With DFT (r2SCAN), we obtain for beta-cobalt a density of states within about 0.2 eV of the Fermi energy of 0.647 states/eV per atom, a Fermi-surface average of v_F of 5.391 10⁵ m/s, a spin polarization near the Fermi level of -60.81 %, an arithmetic mean of the Voigt and Reuss shear moduli of 108.9 GPa, a Hill-averaged Young's modulus of 279.3 GPa and a single-crystal elastic constant C11 of 289.5 GPa. In experiments on it, the Young's modulus is 199.7 GPa (β (fcc), 298 K) and the C11 is 225 GPa (298 K). In experiments on Co (P63/mmc), the shear modulus is 76.532 GPa.
With GFN1-xTB (tight binding), we obtain for ordered Sn0.5Ge0.2Si0.3 [R3m] (+3% axial strain in the [0001] direction) a V/N of 28.1 Å³ per atom.
With HSE06@PBE, we obtain for Zn2HfGeO6 [R3] a calculated bandgap energy of 4.98 eV.
Calculations on manganese aluminum boride MAB phase (+2.4% axial strain in the [100] direction) with DFT (r2SCAN) yield a net magnetization of 0.85 μ_B/atom.